DFT results

## Cu3Nb2O8 (P-1)
r2SCAN meta-GGA results
remark: not the ground state
average DOS within approximately ±0.4 eV of the Fermi level: 0.055 states/eV per atom
spin polarisation in the vicinity of the Fermi level: -6.67 %
maximum local spin moment: 0.656 Bohr magnetons
measured: ordered moment = 0.69 μB (triclinic, polar helicoidal magnetic phase, powder, for Cu, 1.6 K)